First-principles data

| Compound | Symmetry | Method | Remark | Result | lab value |
|---|---|---|---|---|---|
| CdCl2-type FeCl₂ | - | PBE+D3 | D3 may have made this false | cell length a 3.481 Å; unit-cell parameter c 17.631 Å | a = 3.579 Å (CdCl2 type) |
| NaGe₃P₃ | #26 | DFT (PBE) | - | cell length a 3.661 Å; cell length b 8.511 Å; unit-cell parameter c 10.528 Å | a = 3.628, b = 8.407, c = 10.332 Å (93 K, diffraction, on the paper's own axes) |
| half-Heusler DyNiSb | - | HSE06 hybrid DFT | - | cell length a 6.304 Å | a = 6.298 Å (MgAgAs type (half-Heusler)) |
| AuBe5-type ZrNi5 | F-43m | BLYP | - | cell length a 6.803 Å | a = 6.702 Å (C15b) |
| LaSbS2Br2 | P21/c | r2SCAN meta-GGA | - | cell length a 8.796 Å; cell length b 9.320 Å; unit-cell parameter c 17.847 Å; crystallographic angle β 103.90 deg | - |
| Be2(BO3)(OH) | Pbca | r2SCAN+D4 | - | cell length a 4.418 Å; cell length b 9.697 Å; unit-cell parameter c 12.067 Å | a = 4.43, b = 9.776, c = 12.194 Å (diffraction, on the paper's own axes) |
| CdCl2-type CoCl2 | R-3m | r2SCAN+D4 | - | cell length a 3.534 Å; unit-cell parameter c 17.321 Å | a = 3.544 Å (CdCl2 type) |
| bcc Ba | - | r2SCAN+D3 | - | cell length a 5.019 Å | a = 5.019 Å (cubic) |
| δ-YH2 | Fm-3m | rVV10 | - | cell length a 5.224 Å | a = 5.205 Å (CaF2 type) |
| La2O2Te | I4/mmm | HSEsol | - | cell length a 4.083 Å; unit-cell parameter c 12.985 Å | a = 4.12, c = 13.1 Å (tetragonal) |
| TaCl₃ | #12 | r2SCAN+rVV10 | - | cell length a 6.142 Å; cell length b 9.821 Å; unit-cell parameter c 6.362 Å; crystallographic angle β 106.49 deg | - |
| AlTi₄N₃ | #194 | r2SCAN meta-GGA | - | cell length a 2.978 Å; unit-cell parameter c 23.415 Å | a = 2.988, c = 23.372 Å (413 MAX phase) |
| Cr3C2 | Pnma | r2SCAN meta-GGA | - | cell length a 5.544 Å; cell length b 2.795 Å; unit-cell parameter c 11.504 Å | a = 5.533, b = 2.829, c = 11.472 Å (diffraction, on the paper's own axes) |
| orthorhombic ZnSb | #61 | r2SCAN-L | - | cell length a 6.194 Å; cell length b 7.684 Å; unit-cell parameter c 8.074 Å | a = 6.205, b = 7.746, c = 8.103 Å (orthorhombic ZnSb, 300 K, powder XRD, on the paper's own axes) |
| CrC₆O₆ | #62 | PBE+D3 | D3 may have made this false | cell length a 11.674 Å; cell length b 11.035 Å; unit-cell parameter c 6.276 Å | a = 11.769, b = 11.092, c = 6.332 Å (diffraction, on the paper's own axes) |
| NdPt2 | Fd-3m | DFT (PBE) | - | cell length a 7.806 Å | a = 7.694 Å (C15 Cu2Mg type) |
| SrCd₂Sb₂ | #164 | DFT (PBEsol) | - | cell length a 4.705 Å; unit-cell parameter c 7.721 Å | a = 4.709, c = 7.822 Å (diffraction) |
| Na2MoO4 | Fd-3m | AM05 | - | cell length a 9.168 Å | a = 9.109 Å (298 K, diffraction) |
| cubic Co₃O₄ | - | revPBE | - | cell length a 8.161 Å | a = 8.083 Å (normal spinel, powder XRD) |
| H₄B₂O₄ | #14 | RPBE | it relaxed far from the starting structure | cell length a 10.399 Å; cell length b 7.882 Å; unit-cell parameter c 9.163 Å; crystallographic angle β 132.99 deg | - |
| Ba₂HgS₅ | #62 | MS2 | - | cell length a 12.201 Å; cell length b 8.720 Å; unit-cell parameter c 8.402 Å | a = 12.19, b = 8.677, c = 8.371 Å (293 K, diffraction, on the paper's own axes) |
| Pd(IO₃)₂ | #61 | BLYP | it relaxed far from the starting structure | cell length a 6.736 Å; cell length b 7.044 Å; unit-cell parameter c 14.698 Å | a = 5.839, b = 6.037, c = 15.071 Å (293 K, diffraction, on the paper's own axes) |
| Tl₆SeI₄ | #128 | MS2 | - | cell length a 9.206 Å; unit-cell parameter c 9.726 Å | a = 9.178, c = 9.675 Å (diffraction) |
| weissbergite (TlSbS₂) | - | rev-vdW-DF2 | - | cell length a 6.140 Å; cell length b 6.450 Å; unit-cell parameter c 11.843 Å; unit-cell parameter α 102.95 deg; crystallographic angle β 97.18 deg; angle between the a and b axes 105.41 deg | a = 6.123, b = 6.293, c = 11.838 Å (on the paper's own axes) |
| CdSiP2 | I-42d | vdW-DF2 | - | cell length a 5.860 Å; unit-cell parameter c 10.763 Å | a = 5.678, c = 10.423 Å (tetragonal) |
| ThOS | P4/nmm | SCAN | - | cell length a 3.970 Å; unit-cell parameter c 6.756 Å | a = 3.96, c = 6.75 Å (tetragonal) |
| Eu3In2P4 | Pnnm | PBE+D3 | - | cell length a 6.400 Å; cell length b 15.789 Å; unit-cell parameter c 4.262 Å | a = 6.699, b = 16.097, c = 4.271 Å (90 K, diffraction, on the paper's own axes) |
| α-quartz-type GaAsO4 | P3121 | DFT (PBEsol) | - | cell length a 5.006 Å; unit-cell parameter c 11.473 Å | a = 4.986, c = 11.375 Å (α-quartz structure, 173 K, diffraction) |
| rhombohedral Sb | R-3m | MS2 | - | cell length a 4.338 Å; unit-cell parameter c 11.025 Å | a = 4.307, c = 11.273 Å (rhombohedral, hexagonal axes) |
| alpha-MnMoO₄ | - | SCAN | - | cell length a 10.444 Å; cell length b 9.443 Å; unit-cell parameter c 7.124 Å; crystallographic angle β 106.80 deg | a = 10.469, b = 9.516, c = 7.143 Å (single crystal, single-crystal X-ray diffraction, on the paper's own axes) |
| LaTe₃ | #63 | rev-vdW-DF2 | - | cell length a 4.414 Å; cell length b 26.363 Å; unit-cell parameter c 4.415 Å | a = 4.392, b = 26.245, c = 4.417 Å (powder XRD, on the paper's own axes) |
| orthorhombic LuFeO₃ | - | r2SCAN+rVV10 | - | cell length a 5.544 Å; cell length b 7.526 Å; unit-cell parameter c 5.170 Å | a = 5.215, b = 5.554, c = 7.564 Å (orthorhombic perovskite, Pbnm setting, powder XRD, on the paper's own axes) |